Simulation summary

| Crystal | Space group | System | measured | Theory | Remark | Result |
|---|---|---|---|---|---|---|
| 2H-zinc selenide | - | (10-10) facet, film thickness 3.5 Å | ZnSe (F-43m): surface energy = 0.6 J/m² ((110) face, fracture energy, fracture experiments) | DFT-r2SCAN | - | surface energy per unit area 0.31 J/m² |
| Si4TaTi | F222, no. 22 | substitutional scandium impurity at the tantalum site, x_Sc = 16.7% | - | DFT-r2SCAN | - | lattice constant a 4.821 Å; b-axis lattice constant 8.316 Å; cell parameter along the c axis 8.594 Å; mean distance between the dopant and its 10 nearest neighbours 2.717 Å; relative change in volume per atom 0.968 % |
| Cl2InTe2Y | Pc, no. 7 | 2D sheet, 1L | - | PBE+D3(BJ) | doubtful | EA 3.83 eV |
| CdHg3Se4 | P-43m | - | - | WC | - | formation enthalpy -0.33 eV/atom |
| Mg2N4SiSn | I-4, no. 82 | (100) facet, film thickness 4.7 Å | - | DFT-PBEsol | - | valence band maximum below the vacuum level 4.44 eV |
| cadmium sulfide (CdS) | I4/mmm, no. 139 | with +3% equibiaxial strain applied parallel to (001) | - | DFT-PBEsol | - | theoretical energy separation between the highest filled and lowest empty states 0.000 eV |
| MoS3Se3W2 | - | substitutional bromine impurity at the sulfur site (site 2 of 3) in a sheet, 1 of 9 replaced | - | DFT-PBEsol | - | lattice constant a 3.221 Å; b-axis lattice constant 16.66 Å; vertical distance between the top and bottom atoms 3.616 Å; mean distance between the dopant and its 3 nearest neighbours 2.663 Å; areal strain based on area per atom 0.543 % |
| fct iron platinum | - | (110) facet, film thickness 5.7 Å | - | DFT-PBEsol | - | average nearest-neighbor distance ⟨dNN⟩ 2.629 Å; geometric slab thickness excluding atomic radii 3.753 Å; smallest interatomic separation 2.617 Å |
| Al9Ta2W | Fmmm, no. 69 | - | - | PET-OMat-S (machine-learned potential) | - | V/N 15.7 Å3/atom |
| L10 GaMn | P4/mmm, no. 123 | (110) facet, film thickness 9.4 Å | - | DFT-PBE | - | work function 4.39 eV |
| Pb2SeSnTe2 | Cm, no. 8 | - | - | DFT-PBE | doubtful: it includes the strain energy of another functional's geometry | formation enthalpy -0.40 eV/atom |
| Si3C2Ge | I-4m2 | (100) surface, 8.1 Å film | - | DFT-r2SCAN | - | average nearest-neighbor distance ⟨dNN⟩ 1.948 Å; geometric slab thickness excluding atomic radii 8.025 Å; smallest interatomic separation 1.806 Å |
| Al4GaIn2O12Sc | P1, no. 1 | - | - | DFT (LDA) | - | harmonic average of the effective mass of holes over crystal directions 6.055 m_e |
| GaTh2 | I4/mcm, no. 140 | - | - | LDA (VWN) | - | density of states N(E) averaged over approximately EF ± 0.2 eV 0.987 states/eV per atom |
| Pb3Se2Te | C2/m, no. 12 | - | - | DFT-PBE | - | lattice constant a 7.752 Å; b-axis lattice constant 13.44 Å; cell parameter along the c axis 7.754 Å; density 7.916 g cm⁻³; average nearest-neighbor distance ⟨dNN⟩ 3.122 Å; conventional unit cell angle β 109.5 ° |
| hexagonal rhenium diboride | - | substitutional selenium impurity at the boron site, 1 of 16 replaced | - | DFT-r2SCAN | - | ΔE_sub 5.24 eV |
| ordered Mg0.5Zn0.5O | R-3m, no. 166 | - | Mg0.5Zn0.5O (alloy, P63mc): band gap = 4.5 eV (film) | rev-vdW-DF2 | - | theoretical smallest valence-to-conduction band gap at the same k-point 3.026 eV |
| geikielite (MgTiO3) | R-3 | (0001) surface, 18.5 Å film | - | r²SCAN+rVV10 | - | EA 1.98 eV |
| C3Hf2W2 | R-3m, no. 166 | substitutional chlorine impurity at the carbon site (next to 3 Hf and 3 W), 1 of 12 replaced | - | PW91 | - | density of states N(E) averaged over approximately EF ± 0.4 eV 0.477 states/eV per atom |
| lithium iron arsenide (LiFeAs) | - | (100) thin film, approximately 8 Å thick, with Ag on the outermost Li sites | - | DFT-PBE | - | work function 4.66 eV |
| S4SnTi | Imma, no. 74 | (110) facet, film thickness 7.5 Å | - | DFT-HSE06 | - | valence band maximum below the vacuum level 6.59 eV |
| Ga3AlAs4 | P3m1 | Hg substituting for Al, 1 in 4 | - | DFT-PBE | - | ΔE_sub 1.80 eV |
| CoCu | P-6m2, no. 187 | (11-20) facet, film thickness 7.5 Å | - | DFT-PBE | - | magnetization M 0.87 μ_B/atom |
| SSb4SeTe4 | C2/m, no. 12 | 2D sheet, 1L | - | PBE+D3(BJ) | - | average nearest-neighbor distance ⟨dNN⟩ 2.945 Å; vertical distance between the top and bottom atoms 7.054 Å; lattice constant a 4.142 Å; b-axis lattice constant 7.178 Å |